DFT results

At the HSE06 level, CsK₂At₃ (101̄0) (P3̄m1) (d_slab = 9.0 Å) shows an electron affinity of 1.99 eV.

At the r2SCAN level, Ca substituting for Nb in Nb2AlC MAX phase (P63/mmc) (1 in 16) shows a density of states within about 0.4 eV of the Fermi level of 0.341 states/eV per atom.

At the rVV10 level, TiVN (100) (P4/nmm) (d_slab = 6.0 Å) shows a density of states within about 0.2 eV of the Fermi level of 0.834 states/eV per atom.

At the LDA level, the (100) surface of BaCuSeF (P4/nmm) (6.2 Å film) shows an ionization energy of 3.39 eV. Measurements on BaCuSeF (P4/nmm) find an ionisation energy of 5.17 eV (film, XPS/UPS).

At the HSE06 level, a thin (101̄0)-oriented layer of YbZnPb (~8 Å thick, outermost Zn replaced by Li) (remark: doubtful) shows a density of states within about 0.2 eV of the Fermi level of 0.561 states/eV per atom.

At the r2SCAN level, Pd₅Ag₂ (001) (C2/c) (d_slab = 7.1 Å) shows a mean distance to the nearest neighbour of 2.706 Å, a distance between the film's outermost nuclei of 6.370 Å and a shortest distance between two atoms of 2.644 Å.

According to r2SCAN, a neutral I vacancy defect (next to 1 Mn) in Cs₃MnI₅ (I4/mcm) (36-atom supercell) has a net spin moment of the cell of 19 μB and a largest spin moment on one atom of 4.516 μB.

At the LDA level, a Se substitutional on S (site 2 of 3) in zirconium disulphide (C2/m) (with 16.7% selenium) shows a computed widest gap near the Fermi level of 0.760 eV and a computed gap between filled and empty levels of 0.760 eV. In the lab, undoped ZrS2 (phase not stated) shows a band gap of 1.68 eV (indirect).

According to PET-OMat-S (machine-learned potential), Zn₂GeSiAs₄ (P1) has a formation energy of -0.13 eV/atom.

According to PBEsol+DMFT, Ti₃Nb₂ (I4/mmm) has a largest lasting moment of a d shell in the paramagnet of 0.240 μB and a largest instantaneous moment of a d shell of 1.777 μB.

At the HISS level, a thin (010)-oriented layer of calcium zirconium trioxide (roughly 10 angstroms thick, using the ordered phase's crystallographic axes, outermost calcium atoms replaced by strontium) shows an electron affinity of 0.88 eV.

At the r2SCAN level, the neutral O interstitial in HfZrGa₂ (C2) (supercell size: 32 atoms, reference: pure elements) shows a formation energy of -4.04 eV.

According to PBEsol, a neutral Cd vacancy defect (4-fold site) in Cd₂OS (Cmc2₁) (supercell size: 32 atoms, reference: pure elements) has a formation energy of 3.75 eV.

At the MS-B86bl level, a Ni substitutional on Cu in AuCu₂InSn₄ (P3̄m1) (substitution level 1/8) (remark: doubtful: it includes the strain energy of another functional's geometry) shows a substitution energy of -0.52 eV.

According to MS2, a Ca substitutional on Ba in BaAgO₂ (P4/mmm) (with 25% calcium) has a density of states within about 0.4 eV of the Fermi level of 0.158 states/eV per atom.

According to PBEsol, the (11-20) surface of Hf2GaC (R-3m) (4.9 Å film) has a surface energy of 2.58 J/m2.